| Crystal | Space group | System | Functional | Remark | Result | expt. |
|---|---|---|---|---|---|---|
| tetragonal Nb3MoRu2 | P4/mmm | uniaxial strain ε = -0.75% along [001] | WC | doubtful: the k-mesh, or the interpolation on it, may be too coarse | mean density of states in a window of roughly ±0.2 eV centred on EF 0.786 states/eV per atom | - |
| hexagonal Ba2SrCl6 | P-62m | - | SevenNet-l3i5 (machine-learned potential) | - | E_f -2.56 eV per atom | - |
| tetragonal Sc2OS2 | P4/nmm | - | rVV10 | - | compression modulus 89 GPa | - |
| BeCd2SeTe2 | Imm2 | - | mBJ | - | electron band mass 0.18 mₑ | - |
| orthorhombic HIrS2 | Pmn2_1 | - | optB88-vdW | doubtful | electron band mass 0.27 mₑ | - |
| RhAl2Cu2 | P4/m | -1% biaxial strain in the (001) plane | mBEEF | doubtful: it relaxed to a cell whose proportions differ from the given one's by over 8% | V/N 12.6 Å³/atom | - |
| monoclinic RbRuTe2 | C2/c | under 1.5 GPa pressure | r2SCAN | - | mean density of states in a window of roughly ±0.2 eV centred on EF 0.604 states/eV per atom | - |
| monoclinic AsS (arsenic monosulfide) | C2/c | under 4.5 GPa pressure | HSE06+D3(BJ) | - | theoretical band-gap energy 1.78 eV | AsS (P21/c) at ambient pressure: band gap 2.4 eV (single crystal, photoconductivity threshold) |
| tetragonal SrNiGa6 | P4/mmm | - | HSE06 | - | theoretical band-gap energy 0.00 eV | - |
| trigonal Sn5Ge10C | P3m1 | - | AM05 | - | mean density of states in a window of roughly ±0.4 eV centred on EF 0.161 states/eV per atom | - |
| monoclinic Sn2VSe5S | Cm | - | rev-vdW-DF2 | - | E_f -0.44 eV per atom | - |
| Ag6Cu3AlIn2 | C2/m | - | r2SCAN | - | V/N 16.3 Å³/atom | - |
| trigonal HgMg3S3Te | P3m1 | - | r2SCAN | - | C33 82.46 GPa; C44 13.79 GPa; Poisson's ratio (Hill) 0.355; longitudinal sound velocity vl (polycrystalline) 4.324 km/s; polycrystalline transverse sound velocity 2.052 km/s; Debye temperature from elastic constants 232.0 K | - |
| ScAl6BP8 | P3m1 | - | r2SCAN | - | crystal density 2.400 g/cm^3; average distance from each atom to its closest neighbor 2.311 Å; cell length a 3.811 Å; length of lattice vector c 25.61 Å; mean first-shell distance at the P site 2.359 Å | - |
| monoclinic CoNi2Ag3Pt6 | Pm | - | EAM (force field) | - | V/N 14.2 Å³/atom | - |
| cubic HfTa | Pm-3m | -2.25% (001) biaxial strain | HSEsol | without LO-TO splitting | highest-frequency Γ mode without LO–TO splitting 139 cm-1 | - |